First-principles data

## manganese telluride (P6$_3$/mmc)
SevenNet-0 (machine-learned potential) results
remark: doubtful: it relaxed to a cell whose proportions differ from the given one's by over 8%
mean atomic volume: 22.9 Å3/atom
expt.: MnTe (Fm-3m): volume = 26.73 Å³/atom (diffraction)

## ordered ZnS$_{0.5}$Se$_{0.5}$ (P3m1), at 1.5 gigapascals
Stillinger-Weber (force field) results
mean atomic volume: 21.1 Å3/atom

## KScHf$_2$O$_6$ (P4/mmm)
DFT (PBE) results
mean atomic volume: 13.5 Å3/atom

## YScF$_6$ (P-3m1)
SevenNet-l3i5+D3(BJ) (machine-learned potential) results
mean atomic volume: 13.5 Å3/atom

## MnPtPd$_2$Co$_4$ (Pmmm)
DFT (PBE) results
mean atomic volume: 13.1 Å3/atom

## IrCoSi$_2$ (Pmc2$_1$)
PET-OMat-S (machine-learned potential) results
mean atomic volume: 13.0 Å3/atom

## PdNi (R-3m)
SevenNet-l3i5 (machine-learned potential) results
mean atomic volume: 13.4 Å3/atom

## HfTaCN (P4/mmm)
DFT (PBEsol) results
mean atomic volume: 11.2 Å3/atom